First-principles data

Ca2ScTaO6 (P21/c) by GGA-PBE -> calculated electronic band gap 3.80 eV
SnO (tin(II) oxide) (#64) by HSE06 hybrid DFT -> calculated electronic band gap 2.05 eV [experiment: SnO (P4/nmm): band gap 0.7 eV (indirect, approximate)]
Na<sub>4</sub>SrSI<sub>4</sub> (#84) by HSE06 hybrid DFT -> calculated electronic band gap 4.35 eV
Cs3HS2O8 (C2/m) by DD-r2SCANH with spin-orbit coupling -> calculated electronic band gap 9.85 eV
LiAlS<sub>2</sub> (lithium aluminum disulfide) (#115) by r2SCANh -> calculated electronic band gap 4.34 eV
Mg3P2 (P-3m1) by HSE06 hybrid DFT -> calculated electronic band gap 1.84 eV [experiment: Mg3P2 (Ia-3): band gap 1.6 eV (approximate value)]
FeP<sub>2</sub>S<sub>2</sub> (#14) by r2SCAN meta-GGA -> calculated electronic band gap 0.97 eV
TiVO4 (Cmmm) by r2SCAN+U -> calculated electronic band gap 0.92 eV
Ba<sub>3</sub>Cu<sub>2</sub>Ge<sub>7</sub>S<sub>18</sub> (#1) by HSEsol -> calculated electronic band gap 2.27 eV
RbLiZrF<sub>6</sub> (#216) by GGA-PBE -> calculated electronic band gap 6.78 eV
Gd<sub>2</sub>Co<sub>3</sub>Be (#166) by r2SCAN meta-GGA -> calculated electronic band gap 0.00 eV
HBO<sub>2</sub> (metaboric acid) (#19) by r2SCAN meta-GGA -> calculated electronic band gap 7.54 eV
BaNd<sub>2</sub>NiO<sub>5</sub> (#71) by GGA-PBE (remark: 4f levels left out) -> calculated electronic band gap 0.97 eV
N<sub>2</sub>SeS<sub>2</sub>O<sub>2</sub> (#15) by r2SCAN+D4 -> calculated electronic band gap 1.71 eV
ThSbSe2 (P-3m1) by HSE06 hybrid DFT -> calculated electronic band gap 1.05 eV
Ti5Ga4 (P63/mcm) by r2SCAN meta-GGA -> calculated electronic band gap 0.00 eV
BeBO<sub>2</sub>F (#187) by r2SCAN meta-GGA -> calculated electronic band gap 6.06 eV
LiC<sub>2</sub>O<sub>2</sub> (#12) by r2SCAN meta-GGA -> calculated electronic band gap 2.57 eV
LiSbF4 (I41/a) by r2SCAN+rVV10 -> calculated electronic band gap 4.14 eV
Co<sub>4</sub>Pt (#62) by GGA-PBE -> calculated electronic band gap 0.00 eV
BeP<sub>2</sub>O<sub>6</sub> (beryllium polyphosphate) (#180) by HSE06 hybrid DFT -> calculated electronic band gap 8.05 eV
NaAlVO4 (Cmc21) by GGA-PBEsol -> calculated electronic band gap 0.54 eV
BaAuSn<sub>2</sub>Ge (#107) by GGA-PBE -> calculated electronic band gap 0.00 eV
TlSrHfF<sub>7</sub> (#63) by HSE06 hybrid DFT -> calculated electronic band gap 6.80 eV
TlHg<sub>2</sub>SbTe<sub>4</sub> (#166) by HSE06 hybrid DFT -> calculated electronic band gap 0.66 eV
FeSeS (#31) by HSE06 hybrid DFT -> calculated electronic band gap 1.87 eV
NbOCl2 (C2) by HSE06 hybrid DFT -> calculated electronic band gap 1.90 eV
SbAsO3 (Pna21) by HSE06 hybrid DFT -> calculated electronic band gap 3.62 eV
Cs<sub>2</sub>AgBiBr<sub>6</sub> (caesium silver bismuth bromide) (#225) by HSEsol -> calculated electronic band gap 1.98 eV [experiment: band gap 2.22 eV (cubic double perovskite, powder, UV-Vis absorption)]
BPS4 (P-43n) by r2SCANh -> calculated electronic band gap 3.93 eV [experiment: BPS4 (alloy, Ibam): band gap 3.3 eV (UV-vis-NIR spectroscopy)]
Na<sub>2</sub>Tl<sub>10</sub>O<sub>5</sub>I<sub>2</sub> (#12) by HSE06 hybrid DFT -> calculated electronic band gap 1.27 eV
TiNb (#221) by r2SCAN meta-GGA -> calculated electronic band gap 0.00 eV